Computed values

When ordered Sn₁.₅Ge₂.₅C (Imm2, orthorhombic) (-3% equibiaxial strain in (001)) is calculated with MACE-MPA-0 (machine-learned potential), the E_strained − E_unstrained is 7.093 meV per atom and the average in-plane stress (tensile positive) is -1.661 GPa. We ran TPSS on hexagonal tungsten mononitride (P6̄m2, hexagonal) (+1.8% shear deformation between [112̄0] and [0001]) and found that its DOS near EF (about ±0.2 eV) is 0.500 states/eV per atom and its avg. Fermi velocity vF is 7.182 10⁵ m/s. We ran PET-MAD-S 1.6+D3(BJ) (machine-learned potential) on MgZnO2 (Cm) (-3% biaxial strain in the (001) plane) and found that its E_strained − E_unstrained is 14.71 meV per atom and its average in-plane stress (tensile positive) is -6.972 GPa. When CaO₆SrTi₂ (Pmm2, orthorhombic) (-0.5% equibiaxial strain in (001)) is calculated with r²SCAN, the CBM effective mass is 0.65 m₀. When a sheet of NbSSe (+1% biaxial strain in its plane) is calculated with GGA-PBEsol, the mean nearest-neighbor separation is 2.506 Å, the vertical height h between the lowest and highest atoms is 3.199 Å, the minimum distance from Nb to its nearest neighbors is 2.458 Å and the maximum first-shell Nb–neighbour separation r_max is 2.603 Å. We ran GGA-PBE on ordered Sn₀.₁Ge₀.₈Si₀.₁ (Cm, monoclinic) (remark: doubtful: it includes the strain energy of another functional's geometry) and found that its formation energy per atom is 0.04 eV per atom. We ran GGA-PBE on ScCu2InO4 (P-3m1) (+1% uniaxial strain along [1-100]) and found that its strain averaged over the two transverse directions is -0.235 %. We ran PET-OMat-S (machine-learned potential) on Co₃Pd (P3̄m1, trigonal) and found that its formation energy per atom is 0.07 eV per atom. We ran SevenNet-0 (machine-learned potential) on SnSi7C8 (Pm) and found that its bulk modulus is 200 GPa. When HfO₈Ti₂Zr (C222, orthorhombic) (-1% equibiaxial strain in (100)) is calculated with GGA-PBE (remark: doubtful), the CBM effective mass is 0.79 m₀. In the lab, unstrained NiSb (P63/mmc) shows a volume of 17.22 Å³/atom (diffraction). When breithauptite (NiSb) (P63/mmc) (+2% uniaxial strain along [0001]) is calculated with r²SCAN, the volume is 17.3 A^3/atom. When ordered Sn₀.₅Ge₀.₁₂₅Si₀.₃₇₅ (Pmm2, orthorhombic) (-2.4% equibiaxial strain in (010)) is calculated with GFN1-xTB (tight binding), the E_strained − E_unstrained is 8.937 meV per atom and the average in-plane stress (tensile positive) is -1.669 GPa. In experiments on BaO (phase not stated), the electron mass is 0.59 m_e (600 K, Hall mobility). When BaO (P4/nmm) is calculated with DFT-LDA, the CBM effective mass is 0.70 m₀. Measurements on MgO (Fm-3m) at ambient pressure find a band gap of 7.67 eV (ground-state structure, not zinc-blende). We ran PBE0@PBE on h-BN-type magnesium oxide (pressurized to 16 GPa) and found that its computed VBM–CBM gap is 6.29 eV. We ran HSE06@PBE on HfZrO4 (P-4m2) (+2.4% uniaxial strain along [001], other dimensions held) and found that its computed Eg (direct) is 6.436 eV. We ran MACE-MPA-0+D3(BJ) (machine-learned potential) on Y2ScInN4 (P2/m) and found that its bulk modulus is 174 GPa. We ran rev-vdW-DF2 on ordered WSe₀.₅Te₁.₅ (P3m1, trigonal) (ordering with P3m1 symmetry, 7% of pairs unlike) and found that its a is 3.476 Å, its c is 13.86 Å, its calculated density is 9.500 g/cm^3 and its mean nearest-neighbor separation is 2.677 Å. When BCZr₂ (P4/mmm, tetragonal) is calculated with GGA-PBEsol, the bulk modulus is 200 GPa. When NbSi₆Ta₂ (C222, orthorhombic) is calculated with optB88-vdW (remark: doubtful: it includes the strain energy of another functional's geometry), the formation energy per atom is -0.35 eV per atom. When As₄Ge₃ (P4̄3m, cubic) is calculated with PET-OMat-S (machine-learned potential), the speed of sound (longitudinal, polycrystalline) is 3.945 km s⁻¹, the transverse acoustic velocity vT in polycrystalline form is 2.354 km s⁻¹ and the θD^el is 268.2 K. We ran GGA-PBE on BaPbTiSnO6 (Aem2) (remark: doubtful) and found that its CBM effective mass is 2.44 m₀. When Al₂NP (P3m1, trigonal) is calculated with vdW-DF (remark: without LO-TO splitting), the highest optical phonon frequency at Γ is 616 cm⁻¹. As measured, PbO (Pbcm) has a formation enthalpy of -217.3 kJ/mol, or -1.126 eV/atom (massicot (yellow), 298.15 K). We ran r2SCAN+rVV10 on beta-lead(II) oxide (Pbcm, orthorhombic) (Pca2_1 starting structure) (remark: doubtful: it includes the strain energy of another functional's geometry) and found that its formation energy per atom is -1.35 eV per atom. Measurements on FeAs (westerveldite, Pnma) find a formation enthalpy of -43.51 kJ/mol (298.15 K). When iron arsenide (F4̄3m, cubic) is calculated with AM05 (remark: doubtful: it includes the strain energy of another functional's geometry), the formation energy per atom is 0.51 eV per atom.